Calculated properties

Compound  Space group  Case  experiment  Functional  Remark  Result
tetragonal CoNiAl2 (110)  P4/mmm, no. 123  slab thickness = 8.0 Å  -  PET-OMat-S (machine-learned potential)  -  surface energy 1.76 J/m2
tetragonal CuRh2Se4  I41/amd, no. 141  I-on-Se substitution, 1/16 substitution  -  DFT-r2SCAN  -  density of states within about 0.4 eV of the Fermi level 0.421 states/eV per atom
ScInN2  P4/mmm  Ti substituting for Sc, 1 in 8  -  DFT-PBEsol  doubtful  net spin moment of the cell 0.159 μB; largest spin moment on one atom 0.065 μB
alpha-silver(II) fluoride  -  2D form, 2 ML  -  rev-vdW-DF2  -  density of states within about 0.2 eV of the Fermi level 0.595 states/eV per atom
AlCu  P4/mmm  (110) surface, 15.8 Å film  -  PET-OMat-S (machine-learned potential)  -  surface energy 1.21 J/m2
hexagonal niobium disulfide  P63/mmc, no. 194  neutral S self-interstitial, 24-atom supercell  -  GFN1-xTB (tight binding)  doubtful  density of states within about 0.4 eV of the Fermi level 0.632 states/eV per atom
Hg2MnReO6  Fm-3m  -  -  DFT-r2SCAN  not the ground state  volume 12.1 Å³/atom
cubic ScPdZnAl (110)  F-43m, no. 216  slab thickness = 6.8 Å  -  DFT-PBEsol  doubtful: it includes the strain energy of another functional's geometry  surface energy 1.40 J/m2
orthorhombic MoCr3B4  Amm2, no. 38  neutral Cr vacancy (site 1 of 2), 24-atom supercell  -  DFT (LDA)  -  density of states within about 0.4 eV of the Fermi level 0.574 states/eV per atom
MoN  P63/mmc  neutral C interstitial, 32-atom cell  -  DFT (LDA)  -  density of states within about 0.4 eV of the Fermi level 0.409 states/eV per atom
orthorhombic In2AuSb3 (010)  Imm2, no. 44  slab thickness = 20.9 Å  -  r2SCAN+rVV10  -  work function 4.88 eV
epsilon-InSe  P-6m2  sheet, 1 layer  InSe (P-6m2): optical gap = 1.9 eV (film, 2 layers, 300 K, photoluminescence)  DFT (LDA)  -  calculated smallest direct gap 1.583 eV